Simulation summary

Calculations on C2GePb (space group #156) with revTPSS yield a D(E) averaged from about 0.4 eV below to about 0.4 eV above E_F of 0.122 states/eV per atom.

Calculations on BiKSn (space group #186) with r2SCAN meta-GGA yield a volume of 39 Å³/atom.

Measurements on AgAsSr (P63/mmc) find a volume of 24.55 Å³/atom (diffraction). With DFT (PBEsol), we obtain for AgAsSr (space group #71) a volume of 24 Å³/atom.

In the lab, C20H20F6O4PS12 (P-1) shows a = 5.781, b = 9.22, c = 15.784 Å (single crystal, 293 K, single-crystal X-ray diffraction, on the paper's own axes). With r2SCAN+D3(BJ), we obtain for C20H20F6O4PS12 (space group #2) (uniaxial strain ∥ [010]: +1.5%) a lattice constant a of 5.692 Å, a b lattice parameter of 9.024 Å, a c of 15.81 Å, a theoretical density of 1.913 g/cm3, an average distance from each atom to its closest neighbor of 1.326 Å and a shortest center-to-vertex distance in the H coordination polyhedron of 1.085 Å.